{"formula": "GaSb2Te2Cl4", "sg": "P-1", "xc": "r²SCAN+rVV10", "net magnetization [μ_B/atom]": 0.00}
{"formula": "Ti5C3As2", "sg": "R-3m", "xc": "r2SCAN meta-GGA", "formation energy from the elements [eV atom⁻¹]": -1.01}
{"formula": "(110)-oriented CoAl2 surface", "sg": "Fm-3m", "case": "no spin", "xc": "r2SCAN meta-GGA", "surface energy per unit area [J/m^2]": 1.68}
{"formula": "HfZr2N3", "sg": "P-3m1", "case": "(10-13) surface", "xc": "r²SCAN+rVV10", "surface energy per unit area [J/m^2]": 2.23}
{"formula": "Hf2TiO6", "sg": "Pbcn", "xc": "r²SCAN+rVV10", "mean atomic volume [Å^3/atom]": 11.3}
{"formula": "(321)-oriented BaIn surface", "sg": "Pm-3m", "xc": "r2SCAN meta-GGA", "surface energy per unit area [J/m^2]": 0.53}
{"formula": "Sc4GeSe3", "sg": "R-3m", "xc": "r²SCAN+rVV10", "shear modulus G [GPa]": 51, "E [GPa]": 128}
{"formula": "(111)-oriented YCu6O8 surface", "sg": "Fm-3m", "case": "slab: large", "xc": "RPBE", "adsorption energy of atomic oxygen at the GGA-RPBE level [eV]": 3.01, "OH adsorption energy (RPBE) [eV]": 0.95, "RPBE adsorption energy difference ΔE_O − ΔE_OH [eV]": 2.06}
{"formula": "(01-12)-oriented Ti5Si2C3 MAX phase surface", "xc": "r2SCAN meta-GGA", "surface energy per unit area [J/m^2]": 2.01}
{"formula": "Y2CoGa8", "sg": "P4/mmm", "xc": "r2SCAN meta-GGA", "density [g/cm^3]": 6.77, "formation energy ΔE_cp relative to the most competing phases [meV per atom]": 21, "atomisation energy per atom [eV atom⁻¹]": 3.72, "DOS(E_F) [per eV per atom]": 0.33}
{"formula": "Mn2As3O6Cl", "sg": "P2/c", "xc": "r²SCAN+U+rVV10", "largest site-resolved magnetic moment [μ_B]": 4.16, "volume magnetization μ_0M [T]": 0.00, "ferromagnetic stabilization energy relative to the lowest competing magnetic order [meV per magnetic atom]": -15}
{"formula": "ordered CaHf0.125Ti0.875O3", "sg": "I4/m", "xc": "HSE06 hybrid DFT", "mean atomic volume [Å^3/atom]": 11.3}
{"formula": "(001)-oriented CoGeTe surface", "sg": "Pbca", "case": "no spin", "xc": "r2SCAN meta-GGA", "surface energy per unit area [J/m^2]": 0.76}
{"formula": "1T-ZrSe2", "sg": "P-3m1", "case": "(0001) surface", "xc": "r²SCAN+rVV10", "EA (semi-local DFT) [eV]": 5.29, "ionisation potential from a semi-local functional [eV]": 5.88, "observed": "ZrSe2 (P-3m1): electron affinity = 5.02 eV ((001) face, photoemission threshold minus known band gap), ionisation energy = 6.12 eV (single crystal, (001) face, photoemission)"}
{"formula": "Zr4GaC3", "sg": "P63/mmc", "xc": "DFT (PBEsol)", "formation energy from the elements [eV atom⁻¹]": -0.88}
{"formula": "(0001)-oriented BaHf3N4 surface", "sg": "P63/mmc", "xc": "r2SCAN meta-GGA", "WF [eV]": 2.83}